Rb₂NaGdCl₆ (P2₁/c) was studied in DFT (r2SCAN) (remark: the magnetic order is undecided), where its largest site-resolved magnetic moment equals 6.94 μB, its saturation magnetic polarisation J_s equals 0.27 T and its E(lowest non-FM order) − E(FM) equals 0.0 meV per magnetic atom.
Within rev-vdW-DF2, Ca₂PoI₂ (R3̄m) is found to have a volume of 37.8 A^3/atom.
Within LDA against the same mixture, BaBe(OH)₄ (I4cm) (compare: mixture) is found to have a LDA decomposition energy (compound minus competing-phase mixture) of 34 meV/atom.
Cs2CaScBr6 (P-6m2) was studied in hybrid DFT (HSE06), where its calculated E_g equals 1.30 eV.
CaFeO₃ (R3̄c) was studied in r2SCAN+U, where its largest site-resolved magnetic moment equals 3.49 μB, its saturation magnetic polarisation J_s equals 0.87 T and its magnitude of the spin polarization at the Fermi level equals 100 %. Measurements on CaFeO3 (Pnma) find an ordered moment of 3.5 μB (for Fe, the larger of two Fe moments, in a spiral model, at 15 K, by neutron diffraction, on a powder).
NaLi₂AlF₆ (I4₁/acd) was studied in r2SCAN+rVV10, where its formation energy equals -3.49 eV per atom.
La₂Cm₄O₉ (P31m) was studied in hybrid DFT (HSE06), where its calculated E_g equals 4.68 eV.
Li₅CrCl₈ (Cmmm) was studied in r2SCAN+U, where its formation energy equals -1.88 eV per atom.
Within r2SCAN+U, Mn₂FeReO₆ (P2₁/c) is found to have a magnetic moment of 0.00 μB per atom. Experiment gives it a saturation moment per atom of 0.5 μB (magnetisation).
Within DFT (r2SCAN), Cs2AgLuCl6 (Fm-3m) is found to have a bulk elastic modulus of 29 GPa.
Within r2SCAN+U+rVV10 fit to orders, Rb₃Fe₄Cl₁₂ (R3̄) is found to have a magnon bandwidth from energy mapping of 59 meV, a Curie–Weiss temperature Θ_CW from exchange parameters fitted to magnetic orderings of -493 K and a magnon velocity from energy mapping of 18.1 km s⁻¹.
Within r2SCAN+U, SrCaMnO4 (I4mm) is found to have a largest site-resolved magnetic moment of 2.51 μB, a saturation magnetic polarisation J_s of 0.00 T and an E(lowest non-FM order) − E(FM) of -61 meV per magnetic atom.
Within r2SCAN+rVV10, YAgS₂ (R3̄m) is found to have a formation energy of -1.54 eV per atom.
Ca₂PO₃N (Pnma) was studied in DFT (r2SCAN), where its formation energy equals -2.65 eV per atom.
Within hybrid DFT (HSE06), CsInSn₂Se₆ (P1) is found to have a calculated E_g of 2.27 eV. In experiments on CsInSn2Se6 (trigonal), the band gap is 1.78 eV.
Within DFT (r2SCAN), K₄BeAs₂ (R3̄m) is found to have a volumetric mass density of 2.18 g/cm3, an energy relative to competing phases of -67 meV/atom and a crystal binding energy relative to isolated atoms of 2.41 eV per atom.
Cu2IO6 (P42/mnm) was studied in r2SCAN+rVV10, where its largest site-resolved magnetic moment equals 0.85 μB, its saturation magnetic polarisation J_s equals 0.00 T, its magnitude of the spin polarization at the Fermi level equals 0.0 % and its E(lowest non-FM order) − E(FM) equals -13 meV per magnetic atom.
Within DFT (r2SCAN), K₂Ba₂Pt₃ (I2₁3) is found to have a calculated E_g of 1.37 eV.
Within r2SCANh, InTaO₄ (Pnc2) is found to have a magnetic moment of 0.00 μB per atom.
Sm3SnN (Pm-3m) was studied in DFT (r2SCAN), where its volume equals 23.8 A^3/atom.
Within hybrid DFT (HSE06), BiScV₂O₈ (I4̄m2) is found to have a calculated min. direct gap of 3.89 eV.
UFe₄Al₈ (I4/mmm) was studied in DFT (r2SCAN), where its largest site-resolved magnetic moment equals 2.22 μB, its saturation magnetic polarisation J_s equals 0.13 T, its magnitude of the spin polarization at the Fermi level equals 9 % and its E(lowest non-FM order) − E(FM) equals -28 meV per magnetic atom. Measurements on it find an ordered moment of 1.08 μB (for Fe, the antiferromagnetic component of a canted Fe moment, at 4.2 K, by neutron diffraction, on a single crystal).
Within DFT (r2SCAN), ZnCrO₄ (I4₁/amd) is found to have a volume of 11.2 A^3/atom.
FeSbAs (P2/m) was studied in DFT (r2SCAN), where its volumetric mass density equals 7.48 g/cm3, its energy relative to competing phases equals 133 meV/atom, its crystal binding energy relative to isolated atoms equals 3.30 eV per atom and its total density of states (TDOS) at E_F equals 0.30 per eV per atom.